DFT results

[r2SCAN0] hexagonal cadmium sulfide: εs = 8.2; vs measured: static permittivity 9.3
[PBEsol+U] orthorhombic YFeO3 in Pnma (remark: on the crystal relaxed again in that): εs = 26.3
[DFT (LDA)] MgNb2O6 in Pbcn: εs = 20.9; vs measured: static permittivity 21 (ceramic, 298 K)
[PBE+D3] phenacite (beryllium silicate): εs = 6.2; vs measured: static permittivity 6.21 (phenakite)
[r2SCAN+rVV10] monoclinic strontium gallate in P21/c: εs = 9.6; vs measured: static permittivity 9.2 (ceramic, microwave frequency, sintered at 1275 C)
[B3LYP] 1T-zirconium disulfide (remark: it relaxed far from the starting structure): εs = 22.7; vs measured: static permittivity 34.5 (CdI2 type, in the basal plane, 298 K, from oscillator fit to reflectance, infrared reflectance)
[BLYP] RbTiO(AsO4) in Pna21: εs = 18.6
[BLYP] cubic dysprosium gallium garnet in Ia-3d: εs = 15.2; vs measured: static permittivity 12.36 (two-terminal capacitance at 1 MHz)
[r2SCAN+D4] diamond-cubic Ge in Fd-3m: εs = 17.0; vs measured: static permittivity 16 (n-type)
[PBE+D3] chalcopyrite copper gallium sulfide: εs = 10.9; vs measured: static permittivity 7.6
[DFT (LDA)] orthorhombic indium(I) iodide in Cmcm: εs = 41.5; vs measured: static permittivity 26 (orthorhombic, 298 K)
[DFT-PBE] YAlO3 in Pnma: εs = 18.4; vs measured: static permittivity 15.7 (at microwave frequency)
[HSE06+D3] BaY2ZnO5 in Pnma: εs = 17.9; vs measured: static permittivity 15.4 (ceramic, at 10 GHz)
[PBE0] Ca3Al2Si3O12 in Ia-3d: εs = 8.7; vs measured: static permittivity 7.6 (grossularite garnet)
[DFT-PBE] paraelectric SbSI in Pnma: εs = 88.3; vs measured: SbSI (phase not stated): static permittivity 2200 (273 K)
[DFT-PBEsol] thenardite (sodium sulfate) in Fddd: εs = 5.8; vs measured: static permittivity 7.9 (298 K)